Computed values

GeSiO4(100) in Cmmm, 9.2 Å film / HSE06@PBE / calculated band gap 4.23 eV
ScSbSe2Te in R3m / PBE+D3(BJ) / calculated band gap 0.99 eV
hafnium oxide (HfO2), (100)-oriented film, about 9 Å thick / hybrid DFT (HSE06) / calculated band gap 4.61 eV
RuCoAl4(11-20) in R-3m, 8.1 Å film / DFT-PBEsol / calculated band gap 0.00 eV
Bi4AsTe4I(010) in C2/m, 8.7 Å film / DFT-PBE / calculated band gap 0.37 eV
BeCd2SSe2(010) in Imm2, 18.4 Å film / HSE06@PBE / calculated band gap 2.05 eV
β1-NiZn(110) in P4/mmm, 5.7 Å film / DFT (LDA) / calculated band gap 0.00 eV
Sn, (001) film, about 9 Å thick, with Bi for the outermost Sn / DFT (r2SCAN) / calculated band gap 0.00 eV
PbCdTe2O6 in Pm / DFT (r2SCAN) / calculated band gap 2.20 eV
MgZnO2(010) in Pmc21, 16.8 Å film / HSE06@PBE / calculated band gap 3.47 eV; vs measured: Mg0.5Zn0.5O (alloy): band gap = 4.5 eV (film, metastable solid solution)
tantalum monoboride (TaB) in Fm-3m / DFT-PBEsol / calculated band gap 0.00 eV; vs measured: TaB (Cmcm): band gap = 0 eV (a metal, no gap)
calcite-type indium borate / HSE06@PBE / calculated band gap 4.30 eV; vs measured: band gap = 5.3 eV (calcite type, powder)
bismuth selenochloride (BiSeCl) in Pnma / HSE06@PBE / calculated band gap 2.21 eV
SnGeSe2 in P21/m, 2D slab, 2 layers / DFT (LDA) / calculated band gap 0.61 eV
boron oxide (B2O3) in R-3c, 2D slab, 2 layers / HSE06@PBE / calculated band gap 7.12 eV; vs measured: bulk B2O3 (α, hexagonal, P3121): band gap = 9.0 eV
InGa2PAs2(100) in Imm2, 4.0 Å film / HSE06@PBE / calculated band gap 2.15 eV
RuAs4(010) in P21/c, 7.6 Å film / DFT-PBEsol / calculated band gap 0.00 eV
vanadium(III) oxychloride (VOCl) in Pmmn, 2D slab, 1 layer / DFT (r2SCAN) / calculated band gap 0.16 eV; vs measured: VOCl (Pmmn): optical gap = 2.1 eV (roughly, at an unstated temperature, by optical absorption, on thin flakes)
K3AuGe4 in Pmmn / HSE06@PBE / calculated band gap 1.19 eV
LuVAs2Cl2 in Pm / PBE+D3(BJ) / calculated band gap 0.56 eV
Ga5P4As in Cm / r²SCAN+D3(BJ) / calculated band gap 1.72 eV; vs measured: Ga5P4As (alloy, F-43m): band gap = 2.2 eV (300 K)
Cs2TeSeO8 in I-4m2 / DFT-PBE / calculated band gap 0.00 eV
Co3Ni2Si10 in Immm / optB88-vdW / calculated band gap 0.00 eV
WS3 in P4/ncc / DFT (LDA) / calculated band gap 0.91 eV
Ba3ZnP2S(110) in P4/mmm, 16.5 Å film / HSE06@PBE / calculated band gap 1.04 eV
3R-molybdenum disulfide / DFT (r2SCAN) / calculated band gap 0.87 eV
zinc-blende InP in F-43m / DFT-PBE / calculated band gap 0.47 eV; vs measured: band gap = 1.35 eV (300 K)
PtNiAl2(100) in P21, 14.2 Å film / DFT (r2SCAN) / calculated band gap 0.00 eV
Ge2BiSbTe5(010) in Cm, 12.1 Å film / HSEsol / calculated band gap 0.98 eV
NaCuHf2Se5 in Cmcm / revPBE / calculated band gap 0.58 eV
InAlAsSb(11-20) in R3m, 6.5 Å film / PBE+D3 / calculated band gap 0.25 eV
tin monoxide (SnO) in Pmn21, 2D slab, 3 layers / PBE+D3(BJ) / calculated band gap 1.67 eV; vs measured: SnO (P4/nmm): optical gap = 4.2 eV (nanostructure, 1 layer, electron energy-loss onset)